Simulation summary

Compound	Symmetry	System	Theory	Remark	Result	experimental value
Zn2SnO4	P4122	-	r2SCAN	-	r2SCAN-calculated ε_inf 4.07	Zn2SnO4 (Fd-3m): electronic permittivity = 4.13 (film, optical reflectance)
K₃Au₅Pb	Imma	-	r2SCAN	-	crystallographic density Dx 9.12 g cm⁻³; signed distance to the hull of all other phases (positive above) -20 meV/atom; cohesive energy 2.86 eV/atom; density of states at the Fermi level 0.20 per eV per atom	-
K₂Co₃V₂O₈(OH)₂	C2/m	-	r²SCAN+U	-	largest atomic magnetic moment 2.59 Bohr magnetons; saturation magnetic polarisation Js 0.00 T; min(E_non-FM) − EFM -6 meV per magnetic atom	-
PdAl₃₁Bi₁₆Sb₁₆	C2	-	r²SCAN+rVV10	-	crystallographic density Dx 5.32 g cm⁻³; signed distance to the hull of all other phases (positive above) 69 meV/atom; cohesive energy 3.30 eV/atom	-
CuInSnS4	Imma	(011) surface	r2SCAN	may be polar	surface energy γ 0.57 J m⁻²	-
BaCuO₂	Cmcm	(010) surface	r2SCAN	-	surface energy γ 0.64 J m⁻²	-
UIr	Cmcm	-	r2SCAN	the magnetic order is undecided	net magnetic moment μ 0.00 μB per atom	UIr (P21): saturation moment per atom = 0.246 μB (single crystal, 2 K, SQUID magnetometry)
Ba₈In₆O₁₇	C2/m	(010) surface	r2SCAN	-	VBM depth below vacuum 3.10 eV	-
CeHCl₂	P6₃/mmc	-	r²SCAN+rVV10	-	mean atomic volume 21.9 Å^3/atom	-
BaSb₂	P2₁/m	(001) surface	r²SCAN+rVV10	-	surface energy γ 0.61 J m⁻²	-
Ba₂₄CrZr₅O₃₆	P1̄	-	HSE06	-	calculated band-gap energy 2.62 eV	-
CuAl₂AsSe₂	I4̄m2	(001) surface	r2SCAN	-	VBM depth below vacuum 4.94 eV	-